Computed values

When Au2Bi2O2SSe in P4mm is calculated with rVV10 (remark: without LO-TO splitting), the highest optical phonon frequency at Γ is 394 cm^-1.
When Al₂GaB₆ in R3̄m is calculated with PBEsol (remark: without LO-TO splitting), the highest optical phonon frequency at Γ is 953 cm^-1.
When Mg₂SnTe₃ in Immm is calculated with r2SCAN (remark: without LO-TO splitting), the highest optical phonon frequency at Γ is 204 cm^-1.
We ran HSE06 on Zr₄CdGa in I422 ([110] axis strained uniaxially by -1%) (remark: without LO-TO splitting) and found that its highest optical phonon frequency at Γ is 263 cm^-1.
We ran Vashishta (force field) on silicon carbide (SiC) in P3m1 (uniaxial strain ∥ [112̄0]: +3%, transverse dimensions constant) (remark: without LO-TO splitting) and found that its highest optical phonon frequency at Γ is 989 cm^-1. Measurements on unstrained SiC (3C (zinc blende), F-43m) find a highest zone-centre phonon of 797.5 cm⁻¹ (292 K, FTIR reflectance).
We ran PET-MAD-S 1.6 (machine-learned potential) on In₆N₃PAs₂ in P31m (at a pressure of 2 GPa) (remark: without LO-TO splitting) and found that its highest optical phonon frequency at Γ is 520 cm^-1.
When HfSnS₄ in C2/c is calculated with rev-vdW-DF2 (remark: without LO-TO splitting), the highest optical phonon frequency at Γ is 329 cm^-1.
When Sr₄Ga₆O₁₂Te in I4̄3m (at the lattice parameters of Sr₄Al₆O₁₂Te) is calculated with HSE06 (remark: without LO-TO splitting), the highest optical phonon frequency at Γ is 879 cm^-1.